Calculated properties

r2SCAN meta-GGA predicts that a face-centered cubic Au(111) slab (14.2 Å thick layer) has a calculated band-gap energy of 0.00 eV. Measurements on bulk Au (Fm-3m) find a band gap of 0 eV (a metal, no gap).
PBE+D3(BJ) predicts that a neutral Bi-on-Sb antisite in a sheet of SnBiSbS4 (28-atom cell) (remark: doubtful) has an ionization energy of 5.99 eV.
GW (G₀W₀@PBE) predicts that ordered Sn0.5Si0.5O2 (Pmn21) has a calculated band-gap energy of 3.99 eV.
PET-MAD-S 1.6+D3(BJ) (machine-learned potential) gives Al3Sc2YN6 (P2/m) a compression modulus of 182 GPa.
DFT-LDA predicts that CuO (P42/mmc) has a near-Fermi-level density of states (DOS, window half-width ≈ 0.2 eV) of 0.555 states/eV per atom and an average vF of 3.005 10⁵ m/s.
revPBE gives a Ni5Pd2(100) slab (C2/m) (12.5 Å thick layer) a net magnetization of 0.58 μ_B/atom.
DFT (PBE) predicts that BiSn2GaAu2 (P-4m2) (remark: doubtful) has a near-Fermi-level density of states (DOS, window half-width ≈ 0.4 eV) of 0.499 states/eV per atom.
PET-OMat-S (machine-learned potential) gives a SnHfS4(110) slab (Imma) (10.3 Å thick layer) a surface energy σ of 0.34 J/m2.
r2SCAN meta-GGA predicts that a Mo-for-Nb substitution (Mo_Nb) (site 2 of 2) in NbSiC2 (P3m1) (substituted fraction x = 1/8) has a ΔE_sub of 0.88 eV.
DFT (PBE) gives a Ge-for-B substitution (Ge_B) (next to 4 N) in B4N3As (Pmm2) (with 12.5% germanium) a near-Fermi-level density of states (DOS, window half-width ≈ 0.4 eV) of 0.122 states/eV per atom.
r2SCAN meta-GGA gives a Mo2WTa(010) slab (Cmm2) (9.1 Å thick layer) a near-Fermi-level density of states (DOS, window half-width ≈ 0.2 eV) of 0.708 states/eV per atom.
DFT-LDA gives a nanosheet of MoWTaS6 (Cm) (1 ML) a work function φ of 6.06 eV.
RPBE gives the (110) surface of MoCoSi (F-43m) (3.9 Å film) (remark: doubtful: it includes the strain energy of another functional's geometry) a surface energy σ of 2.00 J/m2.
DFT (PBEsol) gives a Hg-for-Al substitution (Hg_Al) (site 1 of 2) in ordered Ga0.2Al0.8Sb (Cm) (substituted fraction x = 1/12) a calculated maximum gap around the Fermi energy of 0.767 eV and a calculated E_LUMO − E_HOMO of 0.000 eV. Measurements on Ga0.2Al0.8Sb (alloy, F-43m) find a band gap of 1.49 eV (300 K, cast ingot, p-type 8.6e17 to 2.8e18 cm-3, optical).
DFT (PBE) gives the (0001) surface of beta-Ge3N4 (P63/m) (6.2 Å film) an ionization energy of 6.09 eV.
r2SCAN meta-GGA gives a TiClF(11-20) slab (P63/mmc) (8.1 Å thick layer) an ionization energy of 4.28 eV.
DFT (PBEsol) gives alpha-SnTe a unit-cell edge length a of 4.449 Å, a lattice parameter c of 10.89 Å, a D_calc of 6.573 g/cm3, a mean nearest-neighbour distance of 3.135 Å and an average distance d_avg from Sn to the 6 nearest atoms of 3.145 Å. Experiment gives SnTe (Fm-3m) a density of 6.48 g/cm³.
DFT (PBE) gives BaSrTi2O6 (Fm-3m) a Γ-point frequency of the computational cell's topmost phonon branch of 749.6 cm^-1.
PET-OMat-S+D3(BJ) (machine-learned potential) predicts that a sheet of BiSbSeTe2 (R3m) (2 layers) has an energy of cleavage of 0.40 J/m2.
DFT (PBE) predicts that a Heusler Pd2LiGe(110) slab (6.4 Å thick layer) has a work function φ of 3.80 eV.
DFT (PBE) predicts that In substituting for Pt in PtSeTe (P3m1) (1 in 9) has a unit-cell edge length a of 3.961 Å, a lattice parameter c of 5.413 Å, an average of the 6 shortest interatomic distances from the doping site of 2.857 Å and a volume change per atom of 3.753 %.
rSCAN gives an AlBN2(11-20) slab (R3m) (8.5 Å thick layer) an EA of 2.32 eV.
DFT (PBE) gives a Pt-for-Rh substitution (Pt_Rh) in RhRu4 (P63/mmc) (with 16.7% platinum) a unit-cell edge length a of 2.723 Å, a lattice parameter c of 21.59 Å, an average of the 12 shortest interatomic distances from the doping site of 2.723 Å and a volume change per atom of 0.305 %.
DFT-LDA gives a Si2CGe(11-20) slab (P3m1) (5.1 Å thick layer) a near-Fermi-level density of states (DOS, window half-width ≈ 0.2 eV) of 0.264 states/eV per atom.